| compound | space group | system | method | compression modulus [GPa] | lab value |
|---|---|---|---|---|---|
| lanthanum iron chromium oxide (LaFeCrO4) | R3m | - | PET-OMat-S (machine-learned potential) | 128 | - |
| fcc Th | - | started as fcc | SevenNet-l3i5 (machine-learned potential) | 57 | bulk modulus = 54 GPa (fcc) |
| CdZnSe2 | R3m | - | MACE-MPA-0 (machine-learned potential) | 46 | - |
| B1 MgO | - | - | DFT (PBEsol) | 161 | bulk modulus = 160 GPa (NaCl-type cubic, powder, 300 K, synchrotron XRD in diamond-anvil cell) |
| B2 N1 P1 | P-6m2 | - | rev-vdW-DF2 | 93 | - |
| CdI2 | R-3m | - | optB88-vdW | 18 | CdI2 (CdI2 type, P-3m1): bulk modulus = 18.04 GPa (298 K, isothermal, Hill average from single-crystal constants, Brillouin scattering) |
| Al2 As1 P1 | R-3m | - | SevenNet-l3i5 (machine-learned potential) | 90 | - |
| lanthanum copper aluminum oxide (La4CuAlO8) | C2/m | - | MACE-MPA-0 (machine-learned potential) | 121 | - |
| CuGaAl | Fmmm | - | PET-MAD-S 1.6 (machine-learned potential) | 106 | - |
| RuTi | Pm-3m | on the lattice of RuAl | optB88-vdW | 292 | - |
| MnFeCo | I4mm | - | MACE-MPA-0 (machine-learned potential) | 93 | - |
| tetragonal perovskite BaTiO3 | - | on the lattice of PbTiO3 | DFT (PBEsol) | 128 | unstrained BaTiO3 (P4mm): bulk modulus = 161.92 GPa |
| barium zirconium oxide (BaZr2O5) | C2/m | - | rigid-ion Morse (force field) | 129 | - |
| ScAlN2 | R-3m | - | MACE-MPA-0 (machine-learned potential) | 215 | - |
| calcium boride (CaB6) | Pm-3m | - | DFT (r2SCAN) | 154 | bulk modulus = 170 GPa (powder, synchrotron XRD in a diamond anvil cell at room temperature) |
| ε-CoSi | - | - | PET-OMAD-S (machine-learned potential) | 226 | bulk modulus = 207 GPa |